Calculated properties

MnP-type NiSi [Pnma]; PET-OMat-S (machine-learned potential); energy of formation: -0.48 eV/atom; vs lab value: formation enthalpy = -86.3 kJ/mol
scheelite-type calcium selenate, (001) surface plane, d_slab = 5.8 Å; HSE06@PBE; calculated smallest direct gap: 5.660 eV
Li₃TlTe₂Se [P4/mmm]; PBEsol; bulk modulus: 33 GPa
aluminum indium gallium arsenide (AlInGa₄As₆) [Cm], Sn on the As site (Sn_As) (site 3 of 4), 1 out of 18; PBEsol; calculated gap between filled and empty levels: 0.000 eV
Y4P2S3 [P-43m]; PBE; bulk modulus: 48 GPa
CoPd intermetallic [C2/m], (100) surface plane, d_slab = 17.4 Å; PBE; density of states within about 0.2 eV of the Fermi level: 1.224 states/eV per atom; spin polarisation near the Fermi level: -78.71 %; largest spin moment on one atom: 2.016 μB
Ga3AlSb4 [Cm], (010) surface, 10.8 Å film; PBE+D4; ionization energy: 4.54 eV
monoclinic zirconia [P2₁/c], (010) surface plane, d_slab = 5.2 Å; LDA; electron affinity: 1.44 eV; vs lab value: ZrO2 (phase not stated): electron affinity = 2.5 eV